DFT results

## HfSSe (P3m1, trigonal), V_{S}⁰, under +1.5% of biaxial strain in the (0001) plane, 27-atom cell, from the pure elements
PBE+D3(BJ) results
E_f: 4.1 eV

## V3RuCo2Si3 (Imm2), (100) surface, 3.9 Å film
DFT (PBEsol) results
surface formation energy: 2.1 J m-2

## Y₂ScInN₄(100) surface (I4̄m2, tetragonal), 7.2 Å film
MACE-MPA-0 (machine-learned potential) results
surface formation energy: 1.0 J m-2

## orthorhombic germanium monoselenide, 2D sheet, 1 layer
HSE06@PBE results
ionisation energy: 4.7 eV
experiment: GeSe (orthorhombic (GeS-type, Pnma)): ionisation energy = 5.47 eV (photoemission)

## A15 Nb₃In, In_{Nb}⁰, 32-atom cell, In-rich
DFT (PBEsol) results
E_f: -0.1 eV

## Ag2Mg4Ga2Se7S (Pm)
DFT (PBEsol) results
average electron effective mass: 0.15 m_0

## Sn₂Ge₂Se₃S, 2D sheet
DFT (PBEsol) results
remark: doubtful: it includes the strain energy of another functional's geometry
mixing energy relative to isostructural SnGeSe₂ and SnGeS₂ sheets: -5.261 meV atom⁻¹

## Hf₂P₃I₃ (Pm, monoclinic), 2D sheet, 1 layer
DFT (PBEsol) results
remark: doubtful
work function Φ: 5.1 eV

## PbSnSSe(112̄0) surface (R3m, rhombohedral), 10.7 Å film
HSE06@PBE results
calculated direct gap Eg,dir: 1.138 eV

## niobium phosphide(112̄0) surface (P6̄m2, hexagonal), 11.5 Å film
DFT (PBEsol) results
work function Φ: 4.1 eV

## InAu7O4 (C2/m)
DFT (PBE) results
cell length a: 7.105 Å
lattice constant b: 6.607 Å
c: 9.966 Å

## FeCo₅ (P6̄m2, hexagonal), Ni_{Co} (site 3 of 3), 20% Ni
DFT (LDA) results
electronic DOS in a window of about ±0.4 eV centered on the Fermi energy: 1.053 states/eV per atom
spin polarization around the Fermi energy: -52.22 %
net spin magnetic moment per cell: 9.523 μ_B
largest local magnetic moment (spin contribution): 2.387 μ_B